{"compound": "ThAsS", "space_group": "P4/nmm, tetragonal", "system": "(100)-oriented surface, 7.9 Å thick", "method": "TM", "calculated Eg [eV]": 0.48}
{"compound": "InBiCu2Se4", "space_group": "I-42m, tetragonal", "system": "point defect V(Se)^{0}, 32-site supercell, all Δμ = 0 relative to the elemental phases", "method": "DFT-PBEsol", "E_form [eV]": 1.53}
{"compound": "CdBeSi2P4", "space_group": "I-4, tetragonal", "method": "vdW-DF3-opt1", "volume [Å^3/atom]": 18.8}
{"compound": "CoSnGe", "space_group": "F-43m, cubic", "system": "(110)-oriented surface, 6.2 Å thick", "method": "DFT-r2SCAN", "average nearest-neighbour interatomic distance [Å]": 2.501, "separation of the film's two opposite outermost atomic planes [Å]": 4.449, "closest atom–atom distance [Å]": 2.430}
{"compound": "YbAl2Ge2", "space_group": "P-3m1", "method": "HSE12s+SOC", "calculated Eg [eV]": 0.00}
{"compound": "Al2BP2As", "space_group": "I-4m2, tetragonal", "method": "HSE06@PBE", "calculated Eg [eV]": 1.51}
{"compound": "NiLaO3", "space_group": "R-3c, rhombohedral", "system": "point defect Te(Ni), Te doping level: 7.14%", "method": "DFT-HSE06", "near-Fermi-level density of states (DOS, window half-width ≈ 0.4 eV) [states/eV per atom]": 0.064, "spin polarisation near the Fermi level [%]": 100, "net μ_spin per cell [μ_B]": 16, "max. atomic spin moment ms [μ_B]": 1.598}
{"compound": "Mn3Cr2V", "space_group": "P4/mmm, tetragonal", "method": "DFT-PBEsol", "near-Fermi-level density of states (DOS, window half-width ≈ 0.4 eV) [states/eV per atom]": 1.352}
{"compound": "Ag4SrBa3As2Sb2", "space_group": "Cm, monoclinic", "method": "DFT-PBEsol", "calculated Eg [eV]": 0.00}
{"compound": "Sn4Pb2S3Se3", "space_group": "P-3m1, trigonal", "system": "(10-10)-oriented surface, 7.2 Å thick", "method": "DFT-PBEsol", "calculated minimum direct band gap [eV]": 0.537}
{"compound": "RhRuZr2", "space_group": "Amm2, orthorhombic", "method": "DFT-r2SCAN", "Debye temperature ΘD from the average sound velocity [K]": 327.5}
{"compound": "Cu3La2Si", "space_group": "P63/mmc, hexagonal", "method": "r2SCAN+rVV10", "calculated Eg [eV]": 0.00}
{"compound": "Sr2Pt4GeSb3", "space_group": "P-4m2", "method": "SevenNet-l3i5 (machine-learned potential)", "volume [Å^3/atom]": 23.2}
{"compound": "Ti3C2As", "space_group": "P63/mmc, hexagonal", "system": "point defect F(C), 1/16 substitution", "method": "DFT-r2SCAN", "near-Fermi-level density of states (DOS, window half-width ≈ 0.4 eV) [states/eV per atom]": 0.403}
{"compound": "Ir2Nb2Ca", "space_group": "I4/mmm, tetragonal", "system": "point defect Sc(Nb), 1/10 substitution", "method": "DFT-PBEsol", "near-Fermi-level density of states (DOS, window half-width ≈ 0.4 eV) [states/eV per atom]": 0.504}
{"compound": "TlLi2", "space_group": "Cmcm, orthorhombic", "method": "HSEsol", "near-Fermi-level density of states (DOS, window half-width ≈ 0.4 eV) [states/eV per atom]": 0.250}
{"compound": "Nb2Ca2O7", "space_group": "C2/m, monoclinic", "system": "(110)-oriented surface, 5.5 Å thick", "method": "DFT-r2SCAN", "ionisation energy [eV]": 7.16}
{"compound": "Cu4HfY", "space_group": "P4/mmm, tetragonal", "method": "BEEF-vdW", "E_f [eV per atom]": -0.15}
{"compound": "Sn5S8Se2", "space_group": "C2/m, monoclinic", "method": "PET-MAD-S 1.6+D3(BJ) (machine-learned potential)", "compression modulus [GPa]": 38}
{"compound": "Rh4TiLa2Si3", "space_group": "C222, orthorhombic", "method": "DFT-PBEsol", "near-Fermi-level density of states (DOS, window half-width ≈ 0.4 eV) [states/eV per atom]": 0.682}
{"compound": "CdI2-type VBr2", "space_group": "P-3m1", "system": "sheet, 4 layers", "method": "MS0", "remark": "not the ground state", "max. atomic spin moment ms [μ_B]": 2.681}
{"compound": "MoTa2N3", "space_group": "P-6m2, hexagonal", "method": "BEEF-vdW", "near-Fermi-level density of states (DOS, window half-width ≈ 0.4 eV) [states/eV per atom]": 0.366}
{"compound": "AlCuCl4", "space_group": "I-4, tetragonal", "system": "point defect Zn(Cu), Zn doping level: 12.5%", "method": "DFT-PBEsol", "calculated largest gap near EF [eV]": 1.343, "calculated HOMO-LUMO gap [eV]": 0.432, "experimental value": "undoped AlCuCl4 (P-42c): optical gap = 4.3 eV (powder, diffuse reflectance edge)"}
{"compound": "SnGe3", "space_group": "I-42d, tetragonal", "system": "(110)-oriented surface, H-passivated thin film, t = 8.3 Å", "method": "r2SCAN+D3(BJ)+SOC", "ionisation energy [eV]": 4.56}